Simulation summary

Compound  Space group  System  Functional  Remark  Computed band gap [eV]  experiment
rhombohedral KTlBa2Br6  R3, No. 146  -  HSE06 hybrid DFT  -  5.24  -
rhombohedral WPd4  R-3m, No. 166  -  DFT-LDA  -  0.00  -
triclinic Mg2Sb2O7  P-1, No. 2  -  HSE06 hybrid DFT  -  3.57  -
cubic Mo4Cr3WMn4Mg4  P-43m, No. 215  -  r2SCAN meta-GGA  doubtful  0.00  -
tetragonal CaCu2Sn2  P4/nmm, No. 129  -  HSEsol+SOC  -  0.00  -
rhombohedral SrSnO3 (strontium stannate)  R-3, No. 148  -  HSE06 hybrid DFT  -  4.54  SrSnO3 (Pnma): band gap 4.1 eV
8H-zinc sulfide  P63mc, No. 186  under biaxial strain of +2.4% in the (11-20) plane  GGA-PBEsol  -  1.81  unstrained ZnS (8H, P63mc): band gap 3.83 eV
monoclinic Pd7Al3  C2/m, No. 12  under biaxial strain of -2.4% in the (010) plane  r2SCAN meta-GGA  -  0.00  -
monoclinic ordered In0.125Ga0.625Al0.25As  C2, No. 5  pressurized to 4.5 GPa  HSE06 hybrid DFT  -  1.75  -
TaNb4MoC3  Cm  -  HSE06 hybrid DFT  -  0.00  -
CoPdNi2Si4  Pm  -1.5% biaxial strain in the (001) plane  HSE06 hybrid DFT  -  0.00  -
rhombohedral PtWS4  R-3m, No. 166  -  rev-vdW-DF2  -  0.00  -
delafossite copper aluminum oxide  R-3m, No. 166  +3% axial strain along [1-100] at fixed cross-section  GGA-PBEsol  -  1.85  -
tetragonal BaIn4GeSi2  P4/mmm, No. 123  -  HSEsol  -  0.00  -
COSe  R3m  -  HSE06+D3  -  5.30  -
trigonal RbFeGaF6  P312, No. 149  +3.6% shear deformation between [0001] and [1-100]  HSE06 hybrid DFT  doubtful: the cells may differ in a second way, such as a distortion that only some of them made, so their differences needn't come from the stated change  3.56  -
wurtzite-derived zinc silicon nitride  -  +1.5% shear deformation between [001] and [100]  HSEsol  -  4.76  -
rhombohedral Ca4Zn2Al  R-3m, No. 166  -  HSE06 hybrid DFT  -  0.00  -
tetragonal ZrNbMo2Cr4C4  I4mm, No. 107  -  r2SCAN meta-GGA  -  0.00  -
orthorhombic Bi2TeO6  Cmce, No. 64  under biaxial strain of -2% in the (100) plane  r2SCAN50  -  5.84  -
orthorhombic Cu2ZnGaTe4  Ama2, No. 40  -  r2SCAN+SOC  -  0.00  -
tetragonal ordered Ga0.2Al0.8P  I-4m2, No. 119  -  SCAN  -  1.89  -
tetragonal MgCu2I4  I-42m, No. 121  -  DFT-LDA  -  1.98  -
rhombohedral ordered Hf0.75Zr0.25Se2  R-3m, No. 166  -  HSE06+D3(BJ)  -  0.99  -